Task: estimate the HSE06 result for a (101̄0)-oriented surface of YbAuIn (space group P6̄2m, no. 189) (13.5 Å thick layer).
Answer: computed E_gap 0.00 eV

Task: estimate the PBEsol result for VN (space group I4₁md, no. 109).
Answer: atomic volume 8.3 A^3/atom
As measured, VN (Fm-3m) has a volume of 8.77 Å³/atom (diffraction).

Task: estimate the PBEsol result for BaHfP₂ (space group C2/m, no. 12).
Answer: atomic volume 23.5 A^3/atom

Q: What does MACE-MPA-0 (machine-learned potential) give for In₃SbS₆ (space group P2₁/m, no. 11)?
A: The atomic volume is 25.2 A^3/atom.

Task: estimate the PBEsol result for a (001)-oriented surface of Au₄Al (space group P2₁3, no. 198) (3.5 Å thick layer) (remark: doubtful).
Answer: work function φ 4.85 eV

Q: What does MACE-MPA-0 (machine-learned potential) give for the point defect Ir_Si in fluorite-type NiSi₂ (1 out of 16)?
A: The substitutional energy is -0.32 eV.

Task: estimate the HSE06 result for a neutral Ba vacancy in Ba3MgY3Se8 (space group R-3m) (30-atom cell, from the pure elements) (remark: doubtful: it includes the strain energy of another functional's geometry).
Answer: formation enthalpy 1.94 eV

Task: estimate the PBEsol result for Si substituting for Tl (6-fold site) in Nb2Tl5S4Cl9 (space group Immm) (1 in 10).
Answer: net spin magnetic moment per cell 1 μB and largest local magnetic moment (spin contribution) 0.300 μB

Task: estimate the r2SCAN+SOC result for a (010)-oriented surface of Ca₂PtAu (space group Amm2, no. 38) (3.9 Å thick layer) (remark: doubtful).
Answer: DOS near EF (about ±0.2 eV) 0.609 states/eV per atom

Task: estimate the r2SCAN result for Ga3PtAg12 (space group Im-3m).
Answer: density ρ 10.46 g/cc, mean nearest-neighbour distance 2.876 Å, a-axis length 8.139 Å, average bond length from Pt to its 12 closest atoms 2.879 Å and average bond length from Ga to its 12 closest atoms 2.877 Å

Task: estimate the HSE06 result for the neutral point defect V_Cu in Cu₂AsO₄ (space group I4₁/amd, no. 141) (28-atom supercell).
Answer: DOS near EF (about ±0.4 eV) 0.162 states/eV per atom, spin polarization near the Fermi level -99.81 %, net spin magnetic moment per cell 5 μB and largest local magnetic moment (spin contribution) 0.654 μB

Q: What does r2SCAN give for the neutral point defect V_Zn (site 1 of 2) in MgHgZn₂Te₄ (space group P3m1, no. 156) (32-atom simulation cell, with respect to the elemental phases) (remark: doubtful)?
A: The formation enthalpy is 2.37 eV.

Task: estimate the r2SCAN+D3(BJ) result for the (010) surface of Ga (space group Cmcm) (16.0 Å film).
Answer: specific surface energy 0.91 J m⁻²
When Ga (Cmce) is measured, the mean surface energy is 0.77 J/m² (293 K).

Q: What does PBEsol+DMFT give for Ru substituting for In in β-InSe (space group P63/mmc) (1 in 16)?
A: The maximum dynamically screened moment of a d shell in the paramagnetic state is 0.437 μB and the max. instantaneous d moment is 1.539 μB.

Task: estimate the vdW-DF2 result for the point defect Ge_Si (next to 2 Ni) in HfPt₂NiSi₄ (space group Pm, no. 6) (1 out of 16).
Answer: DOS near EF (about ±0.4 eV) 0.367 states/eV per atom

Task: estimate the PBEsol result for a (0001)-oriented surface of BaMn₃As₃ (space group P6₃/m, no. 176) (4.1 Å thick layer).
Answer: electron affinity χ 4.52 eV

Task: estimate the PBEsol+U result for the point defect Re_Mn in a sheet of MgMn₂O₈ (1 out of 6) (remark: doubtful).
Answer: electron affinity χ 6.38 eV

Task: estimate the HSE06 result for YAuBi2 (space group P4/nmm).
Answer: computed E_gap 0.00 eV

Task: estimate the r2SCAN result for a neutral Ca interstitial in RbCaVCl6 (space group P312) (27-atom cell).
Answer: net spin magnetic moment per cell 8 μB and largest local magnetic moment (spin contribution) 2.403 μB

Task: estimate the HISS result for a (110) film of SrCaMgP2 (about 8 Å thick (on the ordered crystal's own axes), with Ba for the outermost Ca).
Answer: computed smallest valence-to-conduction band gap at the same k-point 1.364 eV

Task: estimate the LDA result for HfPt4S2Se8 (space group Cm) (remark: doubtful: it includes the strain energy of another functional's geometry).
Answer: formation energy -0.53 eV atom⁻¹

Task: estimate the PBEsol result for the (110) surface of La5As4S (space group I4/mmm) (9.1 Å film).
Answer: work function φ 3.20 eV

Q: What does PET-MAD-S 1.6 (machine-learned potential) give for the point defect Al_Ge (next to 4 Sn) in SnGe₂ (space group I4̄m2, no. 119) (1 out of 20)?
A: The substitutional energy is 0.35 eV.

Q: What does r2SCAN give for the (100) surface of Ca5LaN4 (space group C2/m) (15.2 Å film)?
A: The DOS near EF (about ±0.2 eV) is 0.334 states/eV per atom.